DFT (r2SCAN) gives Ti2S (P63/mmc) a calculated VBM–CBM gap of 0.00 eV. In experiments on Ti2S (Pnnm), the band gap is 0 eV (metallic, no gap).
AM05 gives PbTl2HgCl4 (No. 12) a calculated VBM–CBM gap of 1.94 eV.
r2SCAN+D3(BJ) predicts that SnGeSSe3 (No. 6) has a calculated VBM–CBM gap of 0.28 eV.
hybrid DFT (HSE06) predicts that Ti2SiC (No. 123) ([100] axis strained uniaxially by -0.5%) has a calculated VBM–CBM gap of 0.00 eV.
hybrid DFT (HSE06) predicts that RaNa2SiS4 (No. 121) has a calculated VBM–CBM gap of 4.09 eV.
DFT-LDA gives In2Ba3As4 (No. 12) a calculated VBM–CBM gap of 0.00 eV.
hybrid DFT (HSE06) predicts that AlAuHf (No. 189) has a calculated VBM–CBM gap of 0.00 eV.
DD-r2SCANH+SOC predicts that potassium oxide (K2O) (No. 62) has a calculated VBM–CBM gap of 5.36 eV.
HISS+SOC predicts that In4CsI5 (No. 87) has a calculated VBM–CBM gap of 2.54 eV.
HISS predicts that Zn2MgO3 (No. 44) has a calculated VBM–CBM gap of 4.14 eV. In experiments on Zn2MgO3 (alloy, P63mc), the band gap is 3.99 eV (film, optical transmission).
HSE03 gives ScTeSe (P1) a calculated VBM–CBM gap of 0.00 eV.
HLE17 predicts that TiW3Si8 (No. 123) has a calculated VBM–CBM gap of 0.00 eV.